DFT results

Calculations on the zinc beryllium selenide ZnBe₃Se₄ (Pm) with r²SCAN+rVV10 yield an average volume per atom of 18 Å³/atom.
With r²SCAN+rVV10, we obtain for the sodium titanium sulfide Na₈Ti₈S₃₁ (P1) a crystallographic density Dx of 2.63 g cm⁻³ and an E_coh of 4.20 eV per atom.
With r²SCAN+rVV10, we obtain for the tantalum sulfide TaS₃ (P2₁/m) an exfoliation energy per unit area of 27.5 meV/Å^2 and an exfoliation energy per unit area without the van der Waals term of 6.9 meV/Å^2.
With DFT-r2SCAN, we obtain for Li2ZnF4 (R-3) an average volume per atom of 13 Å³/atom.
With DFT-r2SCAN, we obtain for AsGeTa (P4/nmm) an enthalpy of formation of -0.4 eV per atom.
With DFT-r2SCAN, we obtain for a (221)-oriented surface of Au-Ga-Al compound Au₂GaAl₃ (Pn3̄m) a surface energy σ of 1.2 J/m^2.
With r²SCAN+rVV10, we obtain for L21 Fe₂SiTi a crystallographic density Dx of 6.97 g cm⁻³, an E_hull (compound itself excluded from the hull) of -50 meV per atom and an E_coh of 5.45 eV per atom.
Calculations on Cu16Zn8TiSi7Te16S16 (P2) with r²SCANh yield a net spin moment of 0.0 μB per atom.
With DFT-r2SCAN, we obtain for the barium oxide BaO (Cmcm) an average volume per atom of 22 Å³/atom.
Calculations on a (123̄)-oriented Be₈S₃Se₇Zn₂ surface (P1) with r²SCAN+rVV10 yield a surface energy σ of 0.7 J/m^2.
With DD-RSH-CAM with spin-orbit coupling, we obtain for FGa₂LuMgSe₆Sr (P312) a computed VBM–CBM gap of 3.3 eV.
With r²SCAN+DMFT at 600 K with a fixed double counting, we obtain for Mn9Fe11Ge12 (P-62m) (double counting: fixed, kelvin: 600) a relative DMFT spectral weight of the magnetic ions at the poorer gap edge (taken as 0 for no gap or a gap set by a wide band) of 0.00 %.
With DFT-PBEsol, we obtain for SrCoAl4 (Pmma) an enthalpy of formation of -0.4 eV per atom.
Calculations on NiGaS2Cl (R3m) with DFT-HSE06 yield a computed VBM–CBM gap of 3.0 eV.
With r²SCAN+rVV10, we obtain for the Na-Pt-Al compound NaPt₂Al (Cmcm) an incompressibility of 120 GPa.
Calculations on the Cs-Rb-Ni-In compound CsRbNi₉In₁₁ (R3m) with r²SCAN+rVV10 yield an elongation of the Wulff shape of 1, a particle flatness (Wulff model) of 2.57, an area fraction of the dominant facet family in the Wulff shape of 51 %, a weighted surface energy of the Wulff shape of 0.66 J/m^2, an energy of formation for a particle 5 nanometres in size of -0.024 eV per atom and a particle sphericity from the Wulff construction of 0.80.
With r²SCAN+rVV10, we obtain for the (100) surface of InCl (F-43m) (remark: a learned potential puts a cut that couldn't be used 0.07 J/m² lower; the crystal distorts in a learned potential) an electron affinity Eea calculated with a semilocal XC functional of 2.76 eV and an E_vac − E_VBM (semilocal DFT) of 5.12 eV.
With DFT-r2SCAN, we obtain for the silver zinc aluminum telluride AgZn₂AlTe₄ (Pmn2₁) a net spin moment of 0.0 μB per atom.
Calculations on the cesium potassium silicide CsKSi₂ (I4₁/acd) with r²SCAN+rVV10 yield an average volume per atom of 33 Å³/atom.
With r²SCAN+rVV10, we obtain for a (112̄0)-oriented surface of magnesium zinc telluride Mg₃ZnTe₄ (P3m1) an electron affinity Eea calculated with a semilocal XC functional of 4.49 eV and an E_vac − E_VBM (semilocal DFT) of 5.33 eV.
Calculations on the Y-Zn compound YZn₂ (P6/mmm) with DFT-r2SCAN yield an enthalpy of formation of -0.4 eV per atom. In the lab, YZn2 (Imma) shows a formation enthalpy of -143.8 kJ/mol (powder, 298 K, zinc vapour pressure by dew point).
With DFT-r2SCAN, we obtain for the rhenium ruthenium nitride Re₅RuN₂ (Pmc2₁) a crystallographic density Dx of 18.22 g cm⁻³, an E_hull (compound itself excluded from the hull) of 25 meV per atom, an E_coh of 6.77 eV per atom and a DOS at EF of 0.41 per eV per atom.
With r²SCAN+rVV10, we obtain for In₂N₄NaSb (Pmn2₁) an enthalpy of formation of -0.1 eV per atom.
With DFT-r2SCAN, we obtain for the yttrium iridium oxide Y₂IrO₆ (P2₁/c) a net spin moment of 0.0 μB per atom.
With DFT-r2SCAN, we obtain for Cu₃K₂O₈Si₄Te₂ (P3̄m1) a net spin moment of 0.0 μB per atom.
Calculations on the nickel zinc telluride Ni₅ZnTe₂ (I4/mmm) with DFT-r2SCAN yield an enthalpy of formation of -0.2 eV per atom.
With DFT-r2SCAN, we obtain for the yttrium palladium boride Y₂Pd₆B (P4/mmm) a computed VBM–CBM gap of 0.0 eV.
Calculations on CsN₈O₄Zr₁₀ (P2/m) with DFT-r2SCAN yield a net spin moment of 0.0 μB per atom.
With PBE0, we obtain for CaC2-II (C2/c) an average volume per atom of 16 Å³/atom. In experiments on CaC2 (P-1), the volume is 16.32 Å³/atom (diffraction).
Calculations on a (210)-oriented GeO₆Sr₂Ti surface (P4/mmm) with DFT-r2SCAN yield a surface energy σ of 1.3 J/m^2.
Calculations on CsTa8Si2Te8 (P4/m) with r²SCAN+rVV10 yield an enthalpy of formation of -0.7 eV per atom.
Calculations on CuNi2S3 (R3m) with DFT-r2SCAN yield a crystallographic density Dx of 5.14 g cm⁻³, an E_hull (compound itself excluded from the hull) of 68 meV per atom, an E_coh of 4.02 eV per atom and a DOS at EF of 0.42 per eV per atom.